beta-dibarium titanate | rev-vdW-DF2 | calculated energy band gap: 4.24 eV
YNiSi3 (Cmmm) | RPBE | lattice parameter a: 3.965 angstrom | b-axis length: 21.172 angstrom | unit-cell parameter c: 3.992 angstrom [lab value: a = 3.93, b = 21.021, c = 3.96 Å (single crystal, single-crystal X-ray diffraction, on the paper's own axes)]